Computed values

Compound & Space group & System & Functional & Remark & Result & lab value \\
\hline
CaCrCl$_{6}$ & R-3, rhombohedral & - & hybrid DFT (HSE06) & - & shear modulus (Hill average) 11.83 GPa; Young's modulus (Hill average) 29.49 GPa; elastic constant C11 31.73 GPa; elastic constant C12 6.84 GPa; elastic constant C13 14.91 GPa; elastic constant C33 43.37 GPa & - \\
Ni$_{7}$Ge & P-6m2, hexagonal & biaxially strained by +3.6% in the (0001) plane & hybrid DFT (HSE06) & doubtful: the cell isn't fully relaxed & density of states within about 0.2 eV of the Fermi level 0.334 states/eV per atom; spin polarisation near the Fermi level -41.62 %; largest spin moment on one atom 1.018 μB; energy relative to the unstrained cell 104.7 meV/atom; mean in-plane stress, positive in tension 8.086 GPa & - \\
Ag$_{3}$PTe$_{2}$S$_{2}$ & Pc, monoclinic & - & PBE0 & - & theoretical band gap 2.30 eV & - \\
Sc$_{2}$TaMn & Imm2, orthorhombic & - & PET-OMat-S (machine-learned potential) & - & volume 18.6 Å³/atom & - \\
C$_{18}$H$_{12}$N$_{4}$ & P-1, triclinic & - & BEEF-vdW & doubtful & hole mass (harmonic mean over directions) 0.842 m_e & - \\
Fe$_{3}$GaTl$_{2}$ & P4/mmm, tetragonal & - & DFT (PBEsol) & - & bulk modulus 101 GPa & - \\
YNbN2 & P63/mmc & - & DFT (PBEsol) & - & volume 11.9 Å³/atom & - \\
IrAl$_{8}$ & I4/mmm, tetragonal & biaxially strained by -0.75% in the (110) plane & DFT (PBEsol) & - & volume 15.2 Å³/atom & - \\
ZrVS2 & Pmma & on the lattice of ZrTiS2 & PBEsol+DMFT & - & largest lasting moment of a d shell in the paramagnet 1.527 μB; largest instantaneous moment of a d shell 2.345 μB; mass enhancement of the quasiparticles 2.656 & - \\
C$_{13}$H$_{11}$Br$_{2}$N$_{2}$Sb & Cm, monoclinic & +1.6% (001) biaxial strain, out-of-plane dimension fixed & DFT (PBEsol) & doubtful & hole mass (harmonic mean over directions) 8.030 m_e & - \\
TiCoGa$_{2}$ & Cmcm, orthorhombic & - & DFT (PBEsol) & - & formation energy -0.46 eV/atom & - \\
Ga$_{5}$N$_{4}$P & I-4m2, tetragonal & biaxially strained by +1% in the (001) plane & rSCAN & - & theoretical band gap 0.00 eV & - \\
SrCu$_{2}$SiS$_{4}$ & I-42m, tetragonal & - & evGW@r²SCAN & - & theoretical smallest direct gap 2.615 eV; median energy of the optical transitions 7.293 eV & SrCu2SiS4 (P31): smallest direct gap = 3.4 eV (powder, diffuse reflectance) \\
Ca$_{2}$Au$_{2}$Ga$_{3}$Al & Cm, monoclinic & at a pressure of 2 GPa & HLE17 & - & density of states within about 0.2 eV of the Fermi level 0.318 states/eV per atom & - \\
full-Heusler HfNi$_{2}$Sn & - & - & DFT (r2SCAN) & - & bulk modulus 169 GPa & - \\
Cs2PbF6 & Fm-3m & on the lattice of Cs2SnF6 & DFT (r2SCAN) & doubtful & hole mass (harmonic mean over directions) 5.959 m_e & - \\